Simulation summary

crystal	space group	system	theory	remark	result	measured
rocksalt cadmium sulphide	Fm-3m, No. 225	-	GGA-PBE	-	bulk modulus 73 GPa	CdS (hexagonal, P63mc): bulk modulus 59 GPa (polycrystal, 293 K)
indium monoselenide (InSe)	I4/mcm, No. 140	[001] axis strained uniaxially by -3%	MACE-MPA-0 (machine-learned potential)	-	energy relative to the unstrained cell 4.889 meV/atom; uniaxial stress, positive in tension -1.744 GPa	-
w-aluminum nitride	-	-	GGA-PBE	-	hole mass (harmonic mean over directions) 0.651 m_e	-
Y2CoSiGe	C2/m, No. 12	-	GGA-PBE	-	lattice constant a 10.53 Å; lattice constant b 4.126 Å; lattice constant c 10.18 Å; β of the conventional cell 119.0 °	-
Al2PSb	P-4m2	-	PBE+D4	-	elastic Debye temperature 373.7 K	-
YLuO3	P3m1, No. 156	constrained to the LaLuO3 lattice	GGA-PBE	-	static dielectric constant 51.1	-
VMnN	I-4m2, No. 119	-	MACE-MPA-0 (machine-learned potential)	-	shear modulus (Hill average) 73.70 GPa; Young's modulus (Hill average) 174.7 GPa; elastic constant C11 314.2 GPa; elastic constant C12 72.59 GPa; elastic constant C13 37.10 GPa; elastic constant C33 83.73 GPa	-
MnCoNi6	P4/mmm, No. 123	-	GGA-PBE	-	net magnetic moment 1.13 μB/atom	-
GeSi	Fm-3m, No. 225	-	GGA-PBEsol	-	computed band gap 0.00 eV	Si0.5Ge0.5 (alloy, amorphous): optical gap 1.43 eV (film, hydrogenated a-Si,Ge:H, about 50 at.% Ge, magnetron sputtered, Tauc plot)
CoPd5Ge2Si	Pm, No. 6	-	MACE-MPA-0 (machine-learned potential)	-	volume 14.8 Å³/atom	-
FeCoB	Amm2, No. 38	-	GGA-PBE	-	density of states within about 0.4 eV of the Fermi level 0.885 states/eV per atom; spin polarisation near the Fermi level -36.42 %; largest spin moment on one atom 2.170 μB	-
Li6In5Al	P3m1, No. 156	at a pressure of 2.5 GPa	GGA-PBE	-	lattice constant a 4.718 Å; lattice constant c 11.49 Å; density 4.817 g/cm³; mean distance to the nearest neighbour 2.827 Å; shortest distance from In to its first shell of neighbours 2.784 Å; longest distance from In to its first shell of neighbours 3.416 Å	-
Li2TaAsO6	P4/m, No. 83	-	BLYP+U	-	mean electron effective mass 0.32 m_e	-
Li5HfNAs2	P4/mmm, No. 123	-	LDA	-	density of states within about 0.2 eV of the Fermi level 0.097 states/eV per atom	-
KRbAu2	Fm-3m, No. 225	-	PET-OMAD-S (machine-learned potential)	-	longitudinal speed of sound in a polycrystal 2.062 km/s; transverse speed of sound in a polycrystal 1.124 km/s; elastic Debye temperature 118.8 K	-
Y2Fe5Ni5	Amm2, No. 38	under biaxial strain of +3% in the (001) plane	MACE-MPA-0 (machine-learned potential)	-	volume 14.8 Å³/atom	-
In6O	R-3m, No. 166	-	r²SCAN	-	lattice constant a 8.340 Å; lattice constant c 21.36 Å; density 5.459 g/cm³; mean distance to the nearest neighbour 2.377 Å	-
Nb3Zn	Pmm2, No. 25	-	vdW-DF-cx	-	density of states within about 0.2 eV of the Fermi level 0.972 states/eV per atom	-
Ti3Cu	Pm-3n	-	PET-OMat-S (machine-learned potential)	-	volume 15.5 Å³/atom	Ti3Cu (P4/mmm): volume 15.53 Å³/atom (diffraction)
Hf3Zr4Pb	Pmm2, No. 25	-	GGA-PBE	-	volume 23.2 Å³/atom	-
Ce2CoO4	I4/mmm, No. 139	-	MACE-MPA-0 (machine-learned potential)	-	lowest optical phonon at the zone centre (negative if imaginary) 50.84 cm⁻¹	-
PdPt	P4/mmm, No. 123	constrained to the NiPt lattice	GGA-PBEsol	without LO-TO splitting	highest zone-center phonon frequency 302 cm-1	-
Li2BiNbO6	R3, No. 146	under biaxial strain of +2% in the (10-10) plane	MACE-MPA-0+D3(BJ) (machine-learned potential)	-	energy relative to the unstrained cell 5.997 meV/atom; mean in-plane stress, positive in tension 4.158 GPa	-
C1b MnPtSn	-	under biaxial strain of +2% in the (111) plane	GGA-PBEsol	-	density of states within about 0.2 eV of the Fermi level 0.624 states/eV per atom; mean Fermi velocity 5.051 10⁵ m/s; spin polarisation near the Fermi level -21.72 %; largest spin moment on one atom 3.661 μB; energy relative to the unstrained cell 6.178 meV/atom; mean in-plane stress, positive in tension 2.760 GPa	unstrained MnPtSn (cubic half-Heusler, F-43m): ordered moment 3.52 μB (for Mn, 2 K, powder neutron diffraction)
NbPI	P-6m2, No. 187	-	PBE+D3(BJ)	-	volume 21.4 Å³/atom	-
FeCoMn2B4	Pm, No. 6	-	GGA-PBE	-	net magnetic moment 0.59 μB/atom	-
Cd2SSe	P3m1, No. 156	-	GGA-PBE	-	volume 28.0 Å³/atom	-
CsScF4	I-4m2, No. 119	constrained to the CsGaF4 lattice	SevenNet-l3i5 (machine-learned potential)	-	bulk modulus 16 GPa	-
LaSc	P4/mmm, No. 123	under biaxial strain of +2% in the (001) plane	GGA-PBEsol	-	lattice constant a 3.690 Å; lattice constant c 4.250 Å; density 5.275 g/cm³; mean distance to the nearest neighbour 3.365 Å; shortest distance from La to its first shell of neighbours 3.365 Å; longest distance from La to its first shell of neighbours 3.690 Å	-
Li3Ni2VO6	C2/m, No. 12	-	PBE+U	-	net magnetic moment 0.33 μB/atom	-
Ba2PbGeF12	C2/m, No. 12	[010] axis strained uniaxially by -3%	HSE06@PBE	-	computed smallest direct gap 5.519 eV	-
Y2InGaO6	P-6m2, No. 187	[1-100] axis strained uniaxially by -1%	PET-OMat-S+D3(BJ) (machine-learned potential)	-	volume 13.4 Å³/atom	-